Simulation summary

1. CsAuSe in Cmcm: DFT (PBE) computed bandgap 1.68 eV
2. Na₅V₃O₈ in P1: r2SCAN meta-GGA ρ 3.86 g/cm3, ΔE vs. competing phases 85 meV atom⁻¹, cohesive energy 4.91 eV/atom
3. NiCoF₆ in R-3: r2SCAN meta-GGA mean atomic volume 10.8 Å³/atom
4. gamma-MnO(OH): r2SCAN meta-GGA computed minimum direct band gap 1.55 eV
5. LiMnF₄ in P2₁/c: DFT (PBE) ρ 3.22 g/cm3, ΔE vs. competing phases -6 meV atom⁻¹, cohesive energy 4.32 eV/atom
6. LiDyS2 in R-3m: vdW-DF3-opt2 mean atomic volume 20.0 Å³/atom
7. LiZrPtTl in F-43m: r²SCAN+rVV10 ρ 11.88 g/cm3, cohesive energy 4.67 eV/atom
8. AlMoF₆ in Fm-3m: r2SCAN meta-GGA ρ 3.45 g/cm3, ΔE vs. competing phases 32 meV atom⁻¹, cohesive energy 5.01 eV/atom
9. Ba₂CrTaO₆ in R3m: r2SCAN meta-GGA mean atomic volume 13.8 Å³/atom
10. LaEuAl₂O₆ in R32: DFT (PBE) ΔEf -3.11 eV/atom
11. Pd₂NiSi in Pnma: r2SCAN meta-GGA ρ 9.33 g/cm3, cohesive energy 4.84 eV/atom, electronic density of states at the Fermi level N(EF) 0.258 per eV per atom
12. Ca₃AgAu₂P₃ in P6₃/mmc: r2SCAN meta-GGA ρ 6.34 g/cm3, ΔE vs. competing phases 10 meV atom⁻¹, cohesive energy 3.86 eV/atom, electronic density of states at the Fermi level N(EF) 0.02 per eV per atom
13. Cs4Li2Sc4S9 in P3m1: r2SCAN meta-GGA ΔEf -1.85 eV/atom
14. NbFeBe4 in P-6m2: r2SCAN meta-GGA ρ 4.97 g/cm3, ΔE vs. competing phases 138 meV atom⁻¹, cohesive energy 4.48 eV/atom, electronic density of states at the Fermi level N(EF) 0.35 per eV per atom
15. La₃Ti₂N₅I₂ in Cmmm: r²SCANh ΔEf -1.88 eV/atom
16. Bi2Sn2Se5 in P-3m1: r²SCAN+rVV10 ΔEf -0.44 eV/atom
17. NaMn4AsS3 in Pmm2: r2SCAN meta-GGA ρ 3.04 g/cm3, ΔE vs. competing phases 63 meV atom⁻¹, cohesive energy 3.77 eV/atom
18. Th(TeO₃)₂ in P2₁/c: r2SCAN meta-GGA ΔEf -2.13 eV/atom
19. Yb2Be2Al2O7 in R-3m: DFT (PBE) ΔEf -2.71 eV/atom
20. calcite-type CrBO₃, double counting: following, kelvin: 600: PBEsol+DMFT at 600 K, paramagnetic computed energy gap of the paramagnetic state from dynamical mean-field theory 2.7 eV, largest long-time local moment (z component, paramagnetic DMFT) 3.0 Bohr magnetons, largest equal-time local moment along one axis in DMFT 3.10 Bohr magnetons
21. chalcopyrite MgSiAs2 in I-42d: PBEsol, Reuss's bound at 300 K Reuss lower bound on the bulk modulus at room temperature from GGA-PBEsol 60 GPa
22. Cu₂Mg₅F₁₂ in C2/m: r²SCAN+rVV10 ρ 3.80 g/cm3, ΔE vs. competing phases 52 meV atom⁻¹, cohesive energy 4.77 eV/atom
23. Pt₅Cu₄Sb in C2/m: a Pourbaix diagram (r²SCAN, with tabulated energies of ions and oxides) mole fraction of constituent elements other than O and H leached or evolved as gas at 0.8 V, pH 1 40 %, volume of O-bearing solid corrosion products normalized to the volume of material consumed (pH 1, 0.8 V) 0.3, ΔG_pbx (pH 1, 0.8 V) 0.47 eV/atom
24. Sc₂W₇In in P4/nmm: DFT (PBE) ΔEf -0.07 eV/atom
25. Ti4Nb2Te6Se3 in Cm: r²SCAN+D4 ρ 6.33 g/cm3, ΔE vs. competing phases 91 meV atom⁻¹, electronic density of states at the Fermi level N(EF) 0.24 per eV per atom
26. Ta3Mn3C in P4mm: r2SCAN meta-GGA computed bandgap 0.00 eV
27. NiAlCrO4 in P4122: r²SCAN+U ρ 4.92 g/cm3, ΔE vs. competing phases -3 meV atom⁻¹
28. FeBrCl in Pmn2₁: r²SCAN+U+rVV10 maximum atomic magnetic moment μ_max 3.60 Bohr magnetons, saturation magnetic polarisation Js 0.00 T, E(lowest non-FM order) − E(FM) -33 meV per magnetic atom
29. BaCuS₂ in Cmce: HSE06 hybrid DFT computed bandgap 1.36 eV
30. Mn₇ZrO₁₂ in Immm: r2SCAN meta-GGA net magnetization 0.95 μ_B/atom
31. Sr3MnN3 in P63/m: r2SCAN meta-GGA ρ 4.49 g/cm3, ΔE vs. competing phases -27 meV atom⁻¹, cohesive energy 4.17 eV/atom, electronic density of states at the Fermi level N(EF) 0.45 per eV per atom
32. LaAgAs₂ in P4/nmm: DFT (PBEsol) mean atomic volume 21.7 Å³/atom